DFT results

According to GGA-PBEsol, a Cd-for-In substitution in ordered In0.2Al0.8P0.4As0.6 (I-4m2) (sublattice concentration 1/5) has a calculated largest energy gap near the Fermi level of 1.086 eV and a calculated occupied-unoccupied gap of 0.000 eV.

At the HSE level, Ti substituting for Ga in wurtzite GaAs (P63mc) (1 in 24) (remark: doubtful) shows a calculated largest energy gap near the Fermi level of 1.542 eV. Experiment gives GaAs (phase not stated) a band gap of 1.42 eV (approximate, undoped).

According to vdW-DF-cx, a Se-for-vanadium substitution in t-lanthanum vanadate (sublattice concentration 1/8) has a calculated largest energy gap near the Fermi level of 3.116 eV and a calculated occupied-unoccupied gap of 0.000 eV. In the lab, undoped LaVO4 (monoclinic monazite, P21/c) shows a band gap of 3.5 eV (powder).

According to HSE, a Ru-for-Co substitution (site 2 of 2) in CaCo2P2 (P3221) (sublattice concentration 1/12) has a calculated largest energy gap near the Fermi level of 0.556 eV and a calculated occupied-unoccupied gap of 0.000 eV.

At the HSE level, a neutral H interstitial in Cs2BeO2 (C2/m) (30-atom cell) (remark: doubtful: the moment doesn't fit the electron count, so bands are partly filled on this k-mesh) shows a calculated largest energy gap near the Fermi level of 3.223 eV, a calculated occupied-unoccupied gap of 0.000 eV, a net spin magnetisation per cell of 0.750 Bohr magnetons and a largest atomic spin magnetic moment of 0.036 Bohr magnetons.

According to GW (G0W0@r2SCAN), a neutral Ga vacancy in CsGaS3 (P21/c) (40-atom cell) has a calculated largest energy gap near the Fermi level of 2.272 eV and a calculated occupied-unoccupied gap of 1.629 eV. In experiments on CsGaS3 (P21/c), the optical gap is 2.78 eV (at an unstated temperature, by diffuse reflectance spectroscopy, on a powder).

At the GGA-PBEsol level, Zn substituting for Cu (site 2 of 2) in Rb2Cu2TiTe4 (C222) (1 in 8) (remark: doubtful: the moment doesn't fit the electron count, so bands are partly filled on this k-mesh) shows a calculated largest energy gap near the Fermi level of 0.836 eV and a calculated occupied-unoccupied gap of 0.000 eV.

According to HSE, MgV2O5 (Cmcm) has a calculated largest energy gap near the Fermi level of 3.510 eV, a calculated occupied-unoccupied gap of 3.510 eV and a largest atomic spin magnetic moment of 0.775 Bohr magnetons.

At the HSE level, a vanadium-for-Mo substitution in calcium molybdate (CaMoO4) (I41/amd) (sublattice concentration 1/6) shows a calculated largest energy gap near the Fermi level of 3.871 eV, a calculated occupied-unoccupied gap of 1.102 eV, a net spin magnetisation per cell of 1 Bohr magnetons and a largest atomic spin magnetic moment of 0.272 Bohr magnetons. When undoped CaMoO4 (tetragonal scheelite, I41/a) is measured, the band gap is 4.5 eV (single crystal, optical absorption).

At the r2SCAN+D3(BJ) level, Te substituting for Se (next to 1 Cu and 1 Nb) in KCu2NbSe4 (Pm) (1 in 16) shows a calculated largest energy gap near the Fermi level of 1.560 eV and a calculated occupied-unoccupied gap of 1.560 eV.

According to r2SCAN+D3(BJ)-ATM, a C-for-N substitution (next to 3 Al and 1 Ga) in In2Ga3Al2N7 (Cm) (sublattice concentration 1/21) has a calculated largest energy gap near the Fermi level of 0.847 eV and a calculated occupied-unoccupied gap of 0.442 eV.

At the RS-DDH level, neutral antisite S on the Ni sublattice (site 2 of 2) in Cs2Ni3S4 (Fmmm) (36-atom supercell) shows a calculated largest energy gap near the Fermi level of 2.528 eV and a calculated occupied-unoccupied gap of 2.528 eV.

According to HSEsol, Rb2AgVSe4 (Fddd) has a calculated largest energy gap near the Fermi level of 1.977 eV and a calculated occupied-unoccupied gap of 1.977 eV.

At the LC-ωPBE level, neutral antisite Sn on the As sublattice in Ba2GaSnAs (P-1) (30-atom supercell) (remark: doubtful) shows a calculated largest energy gap near the Fermi level of 4.233 eV and a calculated occupied-unoccupied gap of 4.233 eV.

At the HSE level, a S-for-As substitution (site 3 of 3) in In6AlPAs6 (Imm2) (sublattice concentration 1/12) shows a calculated largest energy gap near the Fermi level of 0.504 eV and a calculated occupied-unoccupied gap of 0.000 eV.

According to r2SCAN+D3(BJ)-ATM, an O-for-S substitution (4-fold site) in CaBiS2Br (C2/m) (sublattice concentration 1/12) has a calculated largest energy gap near the Fermi level of 2.217 eV and a calculated occupied-unoccupied gap of 2.217 eV.

According to r2SCAN+D3(BJ), Cd6SSe3Te2 (Pm) has a calculated largest energy gap near the Fermi level of 0.505 eV and a calculated occupied-unoccupied gap of 0.505 eV.

According to HISS, barium iron niobate (Ba2FeNbO6) (Fm-3m) (remark: not the ground state) has a calculated largest energy gap near the Fermi level of 3.631 eV, a calculated occupied-unoccupied gap of 3.631 eV and a largest atomic spin magnetic moment of 4.284 Bohr magnetons.

According to evGW0@r2SCAN, KZnB3O6 (P-1) has a calculated largest energy gap near the Fermi level of 7.628 eV and a calculated occupied-unoccupied gap of 7.628 eV.

According to DFT-LDA, rock-salt lead telluride has a calculated largest energy gap near the Fermi level of 0.680 eV and a calculated occupied-unoccupied gap of 0.680 eV. Measurements on it find a band gap of 0.3 eV (approximate).

At the B3PW91 level, LaBiO2Te (I4mm) shows a calculated largest energy gap near the Fermi level of 1.754 eV and a calculated occupied-unoccupied gap of 1.754 eV.

At the r²SCAN level, Ba5P4 (Cmce) shows a calculated largest energy gap near the Fermi level of 1.185 eV and a calculated occupied-unoccupied gap of 1.185 eV.

According to HSE, MoInO4 (P21/c) has a calculated largest energy gap near the Fermi level of 1.711 eV, a calculated occupied-unoccupied gap of 1.711 eV and a largest atomic spin magnetic moment of 0.571 Bohr magnetons.

According to HSE, a Sb-for-Sn substitution (site 3 of 5) in ordered Si0.5Sn0.5 (C2) (sublattice concentration 1/15) has a calculated largest energy gap near the Fermi level of 0.457 eV and a calculated occupied-unoccupied gap of 0.000 eV.

At the r²SCAN level, a Se-for-S substitution (site 3 of 5) in a sheet of ordered Hf0.6Ti0.4S2 (sublattice concentration 1/20) shows a calculated largest energy gap near the Fermi level of 0.837 eV and a calculated occupied-unoccupied gap of 0.837 eV.

According to HSE, Zn3Se2Te (I-4m2) has a calculated largest energy gap near the Fermi level of 1.987 eV and a calculated occupied-unoccupied gap of 1.987 eV.

According to DD-r2SCANH, a Se-for-O substitution (5-fold site) in Mg6ZrO8 (Fm-3m) (sublattice concentration 1/32) has a calculated largest energy gap near the Fermi level of 6.260 eV and a calculated occupied-unoccupied gap of 6.260 eV.

According to r2SCAN+rVV10, neutral antisite P on the Hg sublattice in Cs4HgP2 (R-3m) (28-atom supercell) (remark: doubtful) has a calculated largest energy gap near the Fermi level of 0.474 eV.

According to PBEsol0, a neutral N vacancy (site 2 of 2) in Sr3MnN3 (Cmcm) (28-atom cell) has a calculated largest energy gap near the Fermi level of 1.125 eV, a calculated occupied-unoccupied gap of 1.125 eV, a net spin magnetisation per cell of 1 Bohr magnetons and a largest atomic spin magnetic moment of 3.110 Bohr magnetons.

According to HSE, ferric vanadate (FeVO4) (I-4m2) has a calculated largest energy gap near the Fermi level of 3.773 eV, a calculated occupied-unoccupied gap of 3.773 eV and a largest atomic spin magnetic moment of 4.104 Bohr magnetons. In the lab, FeVO4 (P-1) shows an ordered moment of 4.51 μB (for Fe, the largest of three sites, along the ellipse's major axis, at 2 K, by neutron diffraction). In the lab, FeVO4 (phase I, P-1) shows a band gap of 2.1 eV.

At the mBJ level, potassium octahydrotriborate (KB3H8) (Cmcm) shows a calculated largest energy gap near the Fermi level of 7.565 eV and a calculated occupied-unoccupied gap of 7.565 eV.

At the HSE level, As substituting for Te (site 2 of 2) in Ba4SeTe3 (Pmmm) (1 in 12) shows a calculated largest energy gap near the Fermi level of 1.080 eV, a calculated occupied-unoccupied gap of 0.910 eV, a net spin magnetisation per cell of 1 Bohr magnetons and a largest atomic spin magnetic moment of 0.681 Bohr magnetons.